First-principles data

LaBS3 (space group Pna21) was studied in HSE06, where its computed direct gap Eg^dir equals 3.50 eV and its computed electronic band gap Eg with SOC included equals 3.46 eV. In experiments on it, the band gap is 2.9 eV (powder, diffuse reflectance) and the band gap is 3.18 eV.
Ga2GeTe (space group I-42d) was studied in Boltzmann equation in r2SCAN, where its ratio of coherence conductivity κc to total lattice thermal conductivity κL at 300 K (BTE with the r2SCAN functional) equals 1.53 %, its highest-to-lowest directional ratio of lattice thermal conductivity κl at 300 K obtained by solving the BTE with r2SCAN force constants equals 1.10, its lattice thermal conductivity along the least conductive direction at 300 K (BTE, r2SCAN) equals 9.20 W/(m·K), its average phonon linewidth-to-frequency ratio at 300 K from the Boltzmann transport equation with r2SCAN equals 0.93 % and its r2SCAN direction-averaged lattice thermal conductivity κL at 300 K equals 9.81 W/(m·K).